First-principles data

| formula | space group | case | method | remark | result | expt. |
|---|---|---|---|---|---|---|
| orthorhombic CaPbO2 | No. 51 | - | MACE-MPA-0 (machine-learned potential) | - | energy of formation -2.04 eV/atom | - |
| triclinic In4NPAs2 | No. 1 | ordered P1 structure with 50% unlike-atom pairs | AM05 | - | volume 24.5 Å³/atom | - |
| orthorhombic ordered Sn0.5Si1.5GeC | No. 25 | +0.8% isotropic strain within the (001) plane | DFT-LDA | - | density of states within about 0.2 eV of the Fermi level 0.255 states/eV per atom | - |
| tetragonal ordered Ba0.5Sr0.5RuO3 | No. 123 | - | DFT (PBE) | - | net moment 0.37 μB/atom | - |
| antimony oxysulfide | - | nanosheet, uniaxial strain εyy = +2.4%, y in-plane and ⊥ shortest lattice vector | PBEsol+D3 | - | calculated smallest direct gap 1.845 eV | - |
| hexagonal In2PI | No. 187 | at p = 1 GPa | rev-vdW-DF2 | doubtful: the gap is so narrow that the bands may be inverted | hole mass (harmonic mean over directions) 0.610 m_e | - |
| Ti3S2Se4 | P-3m1 | - | rev-vdW-DF2 | doubtful: it includes the strain energy of another functional's geometry | energy of formation -1.27 eV/atom | - |
| cubic ordered Mg0.75Cd0.25O | No. 221 | at p = 1.5 GPa | CHGNet 0.3.0 (machine-learned potential) | - | volume 10.9 Å³/atom | - |
| cubic TaPb2LaO6 | No. 225 | - | DFT (PBEsol) | - | volume 15.8 Å³/atom | - |
| MnCoPd3Ni3 | P-4m2 | -2% uniaxial strain along [001] | DFT (PBEsol) | - | density of states within about 0.2 eV of the Fermi level 1.103 states/eV per atom; spin polarisation near the Fermi level -68.87 %; largest spin moment on one atom 3.679 μB; energy relative to the unstrained cell 2.337 meV/atom; uniaxial stress, positive in tension -2.990 GPa | - |
| hexagonal Al2CuNi | No. 187 | constrained to the AgCuAl2 lattice | DFT (PBEsol) | - | density of states within about 0.2 eV of the Fermi level 0.441 states/eV per atom | - |
| trigonal GaScCu2O4 | No. 164 | - | DFT (PBEsol) | - | mean electron mass 0.47 m_e | - |
| orthorhombic arsenic sulfoiodide | No. 62 | -1% isotropic strain within the (001) plane | rev-vdW-DF2 | - | volume 26.7 Å³/atom | - |
| PdAuSn8 | C222 | +2.25% shear strain between [001] and [100] | DFT (PBE) | - | calculated band gap 0.00 eV | - |
| monoclinic Al3In3NSb5 | No. 6 | - | PBE+D4 | - | calculated band gap 0.00 eV | - |
| α-quartz silica | - | - | non-SCC DFTB (tight binding) | - | volume 12.3 Å³/atom | volume = 12.54 Å³/atom (diffraction) |
| alpha-AgSbS2 | C2/c | +1.5% uniaxial strain along [001] | DFT (PBE) | - | volume 24.8 Å³/atom | unstrained AgSbS2 (C2/c): volume = 23.17 Å³/atom (diffraction) |
| hexagonal Mo3TaS2Te6 | No. 187 | - | r2SCAN+rVV10 | - | density of states within about 0.4 eV of the Fermi level 0.398 states/eV per atom | - |
| monoclinic TaTiGe2Si2 | No. 5 | - | DFT (PBEsol) | - | density of states within about 0.2 eV of the Fermi level 0.281 states/eV per atom | - |
| orthorhombic TiCrCuSe4 | No. 46 | - | DFT (PBE) | - | largest spin moment on one atom 2.801 μB | - |
| monoclinic ordered Hf0.25Zr0.25Ti0.5O2 | No. 6 | - | DFT (PBE) | - | hole mass (harmonic mean over directions) 4.180 m_e | - |
| orthorhombic TiCsSSe | No. 25 | - | DFT-LDA | - | density of states within about 0.2 eV of the Fermi level 0.850 states/eV per atom; mean Fermi velocity 1.439 10⁵ m/s; spin polarisation near the Fermi level 55.79 %; largest spin moment on one atom 0.670 μB | - |
| alpha-tin | No. 227 | -1.6% [001] uniaxial strain | DFT (PBE) | - | volume 36.5 Å³/atom | unstrained Sn (Fd-3m): volume = 34.19 Å³/atom (diffraction) |
| orthorhombic BiSrO2I | No. 63 | - | r2SCAN+D4 | without LO-TO splitting | top optical phonon 540 cm-1 | - |